Calculated properties

Crystal  Symmetry  Case  measured  Theory  Remark  Result
Sc2InGaS6  R3  -  -  MACE-MPA-0 (machine-learned potential)  without LO-TO splitting  ω$_{max}$(Γ) 319 cm-1
antimony sulfobromide  Pnma  -  a = 8.2, b = 3.95, c = 9.7 Å (diffraction, on the paper's own axes), density 4.94 g/cm³ (298 K, X-ray)  PBE+D3(BJ)  -  a 8.181 angstrom; unit-cell edge length b 3.930 angstrom; unit cell dimension c 9.724 angstrom; ρ 4.966 g/cc; avg. NN distance r$_{NN}$ 2.656 angstrom; smallest first-neighbour distance of antimony 2.513 angstrom
FeCoNi2  R-3m  -  -  r²SCAN  -  average DOS within approximately ±0.2 eV of the Fermi level 0.902 states/eV per atom; average v$_F$ 3.536 10⁵ m/s; spin polarization near the Fermi level -71.10 %; maximum site-projected spin moment 2.781 μB
CuPt$_3$  Pmmm  at 7.5 GPa  -  PBE  -  calculated E$_g$ 0.00 eV
La2GaScO6  P4/mmm  -  -  LDA  -  ρ 6.749 g/cc; avg. NN distance r$_{NN}$ 2.090 angstrom; a 3.937 angstrom; unit cell dimension c 7.754 angstrom; ⟨d⟩ from the Sc site to its 6 NNs 1.983 angstrom
AlYN$_2$  P3m1  -  -  SevenNet-0 (machine-learned potential)  -  mean atomic volume 14.8 Å³/atom
rhombohedral lithium niobate  R3c  -  -  SevenNet-l3i5 (machine-learned potential)  -  relative energy E$_{rel}$ (reference: R$\bar{3}$c structure) -30.11 meV per atom
PbCdO$_2$  -  2D slab  -  HSE06  doubtful  CBM depth below vacuum 2.14 eV